DFT results

- Sn₂In₂Te₅ (Cm): LDA computed band gap 0.00 eV
- SrMg₂H₆ (P4/mmm): vdW-DF-C09 (remark: without LO-TO splitting) highest zone-center phonon frequency 1699 cm-1
- LaWN₃ (P2₁/m): r²SCAN lowest optical phonon at the zone centre (negative if imaginary) 52.07 cm⁻¹
- Li₂TlSbO₄ (I4̄2m): r²SCAN static dielectric constant 12.4
- Mg₂CdO₃ (P3̄m1), (101̄0) plane strained biaxially by +1.6%, remaining dimensions unchanged: HSE06 computed smallest direct gap 3.394 eV
- As₂Se₃ (P3̄m1), biaxial ε∥ = +0.8%, (0001) plane: rev-vdW-DF2 energy relative to the unstrained cell 1.087 meV/atom, mean in-plane stress, positive in tension 0.893 GPa
- CaPb₂F₆ (Immm): RPA@r²SCAN formation energy -3.01 eV/atom
- MoRh₂Al (P4/mmm): PET-OMAD-S (machine-learned potential) volume 13.7 Å³/atom
- α-N (Pa-3), at 4.5 GPa: r²SCAN+D3(BJ) volume 14.4 Å³/atom
- La3Y3Zn3Mg2Al (Imm2): HSEsol computed band gap 0.00 eV
- Ta2NiAl3 (R-3m): r²SCAN (remark: without LO-TO splitting) highest zone-center phonon frequency 559 cm-1
- La₂Sc₂Sn₂N (I4/mmm), using the La₂Sc₂Ge₂N cell parameters: HSE06 computed band gap 0.00 eV
- PbGe₂Si₂ (R3m): optB86b-vdW density of states within about 0.2 eV of the Fermi level 0.078 states/eV per atom
- MnRuNiAl (F4̄3m): PBEsol net magnetic moment 0.99 μB/atom
- AuCd-type MoPt: LDA formation energy -0.38 eV/atom
- K₄AuBr₂Cl (P2/m), using the Rb₄AuBr₂Cl cell parameters: HSE06 computed smallest direct gap 3.772 eV
- Ca₂InGaN₂ (P4mm), under an applied pressure of 9 GPa: r²SCAN computed band gap 0.00 eV
- RbCa₂TaO₅ (Immm): TASK computed smallest direct gap 4.369 eV
- La₂CSe (P6₃/mmc): PBEsol lowest optical phonon at the zone centre (negative if imaginary) -130.9 cm⁻¹
- In₂SbS (P4/mmm): HSE06 bulk modulus 61 GPa
- vacancy-ordered double perovskite Rb₂SnCl₆, +2% strain along [001], no Poisson relaxation: PBEsol (remark: without LO-TO splitting) highest zone-center phonon frequency 300 cm-1; vs measured: Rb2SnCl6 (Fm-3m): highest zone-centre phonon = 318 cm⁻¹ (at room temperature, by Raman spectroscopy, on small crystals)
- MgCdSTe (P3m1): PBEsol (remark: doubtful) mean electronic relative permittivity 6.259, long-wavelength refractive index (mean over directions) 2.502
- Al₄AsS₃ (I4/mmm): optPBE-vdW formation energy -0.63 eV/atom
- Cu3Au-type Pt₃Mg: PET-OMat-S (machine-learned potential) formation energy -0.59 eV/atom; vs measured: formation enthalpy = -178 kJ/mol (powder, 298 K, solution calorimetry in tin)